Computed values

Crystal	Symmetry	System	Method	Remark	Workfunction [eV]	experimental value
Heusler AlCo2Nb	Fm-3m	(110) face, 4.2 Å thick film	r²SCAN	doubtful	4.36	-
MoW2Ta2S10	-	neutral V_Ta (site 1 of 2) in a sheet, supercell of 30 atoms	r²SCAN+rVV10	-	5.90	-
Ru2CoCuAl4	P4mm	(110) surface, 8.4 Å film	r²SCAN	doubtful	4.74	-
Ir	P63/mmc	(0001) surface, 4.4 Å film	optPBE-vdW	-	5.62	Ir (Fm-3m): work function 5.67 eV (one particular crystal face)
AlIrLa	-	(010)-oriented film, approximately 8 Å thick, indexed in the ordered unit cell, with Ga on the outermost Al sites	HSE	-	2.96	-
Cr5V	Cmmm	(010) face, 6.0 Å thick film	vdW-DF3-opt1	-	5.08	-
Sc2MoMn	P4mm	(110) surface, 8.5 Å film	HISS	-	3.67	-
Al2MnCr	P4mm	(110) face, 10.2 Å thick film	vdW-DF2	-	4.68	-
Mg5VO6	C2/m	(010) surface, 4.5 Å film	r²SCAN+D3(BJ)-ATM	doubtful	2.97	-
BiFeSc4	C2/c	(001) face, 10.3 Å thick film	GGA-PBEsol	-	3.27	-
AlCoLa	C2/m	(010) face, 8.9 Å thick film	WC	-	3.03	-
ordered Hf0.5Zr0.5Ge	Pmc21	(010) face, 16.0 Å thick film	r²SCAN+D3(BJ)	-	3.82	-
Al	I4/mmm	(110) face, 4.0 Å thick film	optB86b-vdW	-	4.54	Al (fcc, Fm-3m): work function 4.28 eV ((110) face)
InSbSe3	-	Pb_In in a sheet, with 25% lead	mTASK	doubtful	5.33	-
Pd2P	Fm-3m	(111) face, 16.3 Å thick film	HSE	-	4.38	-
ScPo	P63/mmc	(11-20) face, 8.0 Å thick film	GGA-PBEsol	-	3.51	-